CsKSeF6 (No. 149) by HSE06 -> theoretical band gap 5.85 eV
Zr4Al5B3 (P-6m2) by HSE12s -> theoretical band gap 0.00 eV
ordered Al0.5In0.25Ga0.25N (No. 38) by HSE06 -> softest optical mode frequency at q = 0 (negative if unstable) 117.0 cm^-1
Sr2Au (No. 58), +2.4% (010) biaxial strain, out-of-plane dimension fixed by PET-MAD-S 1.6 (machine-learned potential) (remark: without LO-TO splitting) -> top zone-centre optical mode 118 cm^-1
SrAu2AgZn2 (P-3m1) by HSE06 -> near-Fermi-level density of states (DOS, window half-width ≈ 0.2 eV) 0.366 states/eV per atom
ordered W0.5Mo0.5Se2 (No. 8), at 4 GPa by vdW-DF-cx -> volume 18.8 Å^3/atom
magnesium aluminate (MgAl2O4) (No. 63) by LDA -> theoretical band gap 5.18 eV
dicobalt nitride (Co2N) (No. 58), +2.4% (001) biaxial strain, out-of-plane dimension fixed by r²SCAN+rVV10 -> near-Fermi-level density of states (DOS, window half-width ≈ 0.2 eV) 0.833 states/eV per atom, total energy per atom referenced to zero strain 18.79 meV atom⁻¹, average in-plane stress (σxx + σyy)/2 (tensile > 0) 13.34 GPa
TlNbO4 (No. 13) by SevenNet-l3i5 (machine-learned potential) -> volume 13.3 Å^3/atom
Mg3Zn3GeSe8 (C2/m) by PBEsol -> heat of formation -0.68 eV/atom
SrHfP2O8 (No. 12) by PBEsol -> volume 13.8 Å^3/atom
InGaB3N5 (No. 8) by r2SCAN -> volume 8.4 Å^3/atom
TaWSe3Te (No. 156), +4.5% shear, axes [0001] and [1-100] by r²SCAN+D3(BJ) -> softest optical mode frequency at q = 0 (negative if unstable) 15.97 cm^-1
MnFe3 (No. 223) by LAK -> near-Fermi-level density of states (DOS, window half-width ≈ 0.4 eV) 0.687 states/eV per atom, spin polarization near the Fermi level -60.29 %, maximum local spin moment 3.386 Bohr magnetons
LiC2HO2 (P-1) by r2SCAN -> largest Li–ligand distance in the first coordination shell 1.983 Å
cubic zinc sulfide by mBEEF -> volume 20.0 Å^3/atom; vs experiment: volume 20.51 Å³/atom (diffraction)